Computed values

DFT-LDA predicts that BAs (space group No. 187) has a calculated smallest valence-to-conduction band gap at the same k-point of 0.595 eV. Measurements on BAs (zinc blende, F-43m) find a smallest direct gap of 4.12 eV (300 K, spectroscopic ellipsometry).

DFT (PBEsol) gives Pt$_{2}$CdCoO$_{4}$ (space group No. 10) an atomic volume of 11.7 Å³ per atom.

DFT (PBE) predicts that HgCdTe$_{2}$ (space group No. 115) (in the HgZnTe$_{2}$ lattice) has a mean nearest-neighbour distance of 2.776 Å and an average Cd-site bond length (4 nearest neighbors) of 2.772 Å.

r2SCAN meta-GGA gives SnGe (space group No. 12) a density of states at the Fermi energy of 0.441 states/eV per atom.

r²SCAN+rVV10 gives Ba$_{2}$HgSnH$_{8}$ (space group No. 99) (remark: doubtful: it includes the strain energy of another functional's geometry) a formation energy from the elements of -0.14 eV atom⁻¹.

DFT-LDA gives PbCd$_{2}$I$_{6}$ (space group No. 160) an atomic volume of 34.9 Å³ per atom.

DFT (PBEsol) gives In$_{5}$AlP$_{4}$As$_{2}$ (space group No. 156) (-2% equibiaxial strain in (0001)) an E$_{strained}$ − E$_{unstrained}$ of 9.289 meV per atom and a mean in-plane stress σ$_{∥}$ (positive = tensile) of -2.937 GPa.

DFT (PBE) predicts that RbGeBr$_{3}$ (space group No. 221) (in the RbSnBr$_{3}$ lattice) has a mean nearest-neighbour distance of 3.183 Å and an average Ge-site bond length (6 nearest neighbors) of 2.940 Å.

EAM (force field) predicts that Co$_{5}$AgNi$_{4}$ (space group No. 156) has a lowest zone-center optical phonon frequency (negative if imaginary) of 34.37 cm-1.

DFT (PBEsol) predicts that Hf$_{3}$Si$_{5}$C$_{4}$Ge$_{4}$ (space group No. 6) has a density of states within about 0.4 eV of the Fermi energy of 0.320 states/eV per atom.

HSE06@PBE predicts that CdMg4SSe4 (space group Imm2) has a calculated smallest valence-to-conduction band gap at the same k-point of 3.041 eV.

revPBE+D3(BJ) predicts that SnGe$_{3}$O$_{8}$ (space group No. 65) (ε_[010] = +2.4%, uniaxial) has a hole effective mass (harmonic mean over directions) of 1.522 m_0.

DFT (PBEsol) gives ZnAl (space group No. 8) (+1% equibiaxial strain in (001)) a density of states within about 0.2 eV of the Fermi energy of 0.307 states/eV per atom.

DFT (PBEsol) predicts that SrLaFe2O6 (space group R32) has a cell parameter a of 5.388 Å, a c-axis lattice parameter of 13.14 Å, a ρ$_{calc}$ of 6.550 g cm⁻³ and a mean nearest-neighbour distance of 2.037 Å.

DFT (PBEsol) predicts that RuWCN (space group No. 187) (under 12 GPa) has an atomic volume of 9.7 Å³ per atom.

EAM (force field) predicts that AgAl$_{3}$ (space group No. 65) has an atomic volume of 16.7 Å³ per atom.